Crystal & Space group & System & measured & Functional & Remark & Result \\
\hline
tetragonal NiPdHf & I4mm & - & - & PET-OMat-S (machine-learned potential) & - & formation energy from the elements -0.61 eV atom⁻¹ \\
tetragonal CuAuPt$_{4}$ & P4/mmm & - & - & rev-vdW-DF2 & - & density of states within about 0.2 eV of the Fermi energy 1.241 states/eV per atom \\
LaCN2F & Cmcm & - & - & r2SCAN meta-GGA & - & formation energy from the elements -1.92 eV atom⁻¹ \\
monoclinic AlSc$_{2}$Cu$_{3}$O$_{6}$ & C2/m & - & - & HSE06 hybrid DFT & doubtful: it includes the strain energy of another functional's geometry & mixing energy relative to CuAlO$_{2}$ and CuScO$_{2}$ in the R$\bar{3}$m structure 32.61 meV atom⁻¹ \\
cubic Ag$_{3}$LiO$_{2}$ & Pn$\bar{3}$m & - & Ag3LiO2 (Ibam): volume = 14.10 Å³/atom (diffraction) & MS-PBEl & - & mean atomic volume 14.8 Å³/atom \\
Zr3PtRh2Zn3 & P-62m & on the lattice of Zr3PtNi2Zn3 & - & r2SCAN meta-GGA & - & density of states within about 0.2 eV of the Fermi energy 0.645 states/eV per atom \\
rock-salt MgSe & Fm-3m & -4.5% uniaxial strain along [111], other dimensions held & - & DFT (PBEsol) & - & static ε$_{r}$ 14.9 \\
NaLi2AlF6 & R-3 & - & - & r2SCAN0 & - & theoretical electronic band gap 11.55 eV \\
rhombohedral ZnCdMgSe$_{3}$ & R3m & lattice parameters set to MgCdZnS$_{3}$ values & - & LMBJ & - & theoretical direct band gap 2.803 eV \\
rhombohedral CuCNSe & R3m & - & - & DFT (PBEsol) & - & wavenumber of the lowest-lying optical phonon at the Brillouin zone centre (negative if imaginary) 121.8 cm^-1; mean high-frequency relative permittivity 5.019; mean phonon thermal conductivity κ$_{ph}$ at a temperature of 300 K 3.564 W/m-K; 300 K lattice thermal conductivity (LTC) transverse to the c axis 2.758 W/m-K; κ$_{L}$ along the c axis at 300 K 5.177 W/m-K; average lattice thermal conductivity of the isotopically pure crystal at 300 K 3.578 W/m-K \\
monoclinic Nb$_{4}$Se$_{3}$S$_{5}$ & Cm & - & - & rev-vdW-DF2 & doubtful: it includes the strain energy of another functional's geometry & mixing energy relative to NbSe$_{2}$ and NbS$_{2}$ in the P$\bar{3}$m1 structure -0.281 meV atom⁻¹ \\
orthorhombic ZnAuCsSe$_{2}$ & Cmme & [001]–[100] shear strain: +3.38% & - & MACE-MPA-0 (machine-learned potential) & - & energy relative to the unstrained structure 1.178 meV atom⁻¹; shear stress 0.359 GPa \\
orthorhombic NbWTa$_{2}$C$_{4}$ & Cmmm & - & - & OFR2 & - & density of states within about 0.2 eV of the Fermi energy 0.348 states/eV per atom \\
triclinic GaHgBr$_{4}$ & P$\bar{1}$ & 3 GPa & - & rVV10 & - & mean atomic volume 27.6 Å³/atom \\
cubic PtBa$_{4}$ & Pm$\bar{3}$m & - & - & vdW-DF-C09 & - & density of states within about 0.2 eV of the Fermi energy 0.607 states/eV per atom \\
monoclinic Au$_{3}$Rb$_{2}$KCs$_{3}$Cl$_{3}$ & Cm & - & - & PET-MAD-S 1.6 (machine-learned potential) & - & mean atomic volume 40.6 Å³/atom \\
Cs2KRuH6 & Fm-3m & - & - & HSE06 hybrid DFT & doubtful: the run may have ended in a false, metastable or unconverged electronic or spin state; without LO-TO splitting & highest phonon wavenumber at q = 0 (without LO–TO splitting) 2073 cm^-1 \\
trigonal Pb$_{3}$Mg$_{3}$Se$_{5}$Te & P3m1 & - & - & LAK & doubtful: it includes the strain energy of another functional's geometry & formation energy from the elements -0.91 eV atom⁻¹ \\
monoclinic Al$_{2}$CaSrSi$_{2}$O$_{8}$F$_{2}$ & C2 & biaxial ε$_{∥}$ = -1.5%, (010) plane & - & PBE0 & - & theoretical electronic band gap 8.04 eV \\
ZrTa2C & Cmmm & -1% biaxial strain in the (001) plane & - & r2SCAN+SOC & - & density of states within about 0.2 eV of the Fermi energy 0.515 states/eV per atom; mean magnitude of the group velocity on the Fermi surface 3.875 10⁵ m/s; energy relative to the unstrained structure 4.636 meV atom⁻¹; mean in-plane stress σ$_{∥}$ (positive = tensile) -4.623 GPa \\
tetragonal AgHf & P4/nmm & - & - & DFT (PBEsol) & - & Debye temperature derived from elastic moduli 269.6 K \\
Heusler SnPd$_{2}$Sc & Fm$\bar{3}$m & +3% uniaxial deformation along [001] & unstrained SnPd2Sc (BiF3 type, Fm-3m): band gap = 0 eV (a metal, no gap) & HSE06 hybrid DFT & - & theoretical electronic band gap 0.00 eV \\
AgMgSbO4 & I-4 & - & - & TM & - & conduction-band effective mass 0.37 m₀ \\
pyrochlore Lu2V2O7 & Fd-3m & +1.2% uniaxial strain along [110] & unstrained Lu2V2O7 (pyrochlore, Fd-3m): saturation moment per atom = 0.169 μB (4.2 K) & DFT (PBEsol) & - & magnetic moment 0.18 μB per atom \\